Compound	Symmetry	System	Method	Remark	Result	experiment
GST124	R3m	-	rVV10	-	formation energy -0.11 eV/atom	GeSb2Te4 (layered tetradymite-like, R-3m): formation enthalpy -79.14 kJ/mol (298 K, silver-saturated, extrapolated from 455-505 K, EMF of galvanic cells)
CuV2S4	Fd-3m	-1% biaxial strain in the (110) plane	PBEsol	-	density 4.290 g/cm³; mean distance to the nearest neighbour 2.241 Å; shortest distance from S to its first shell of neighbours 2.189 Å; longest distance from S to its first shell of neighbours 2.372 Å; strain normal to the (110) plane 1.465 %	unstrained CuV2S4 (spinel, Fd-3m): density 4.12 g/cm³ (X-ray density)
InPb₄Te₅	I4/mmm	-3% uniaxial strain along [100]	MACE-MPA-0 (machine-learned potential)	-	energy relative to the unstrained cell 3.890 meV/atom; uniaxial stress, positive in tension -1.189 GPa	-
argutite (germanium oxide)	-	+1.6% uniaxial strain along [100]	WC	without LO-TO splitting	highest zone-center phonon frequency 803 cm-1	unstrained GeO2 (rutile-type, P42/mnm): highest zone-centre phonon 873 cm⁻¹ (300 K, micro-Raman spectroscopy)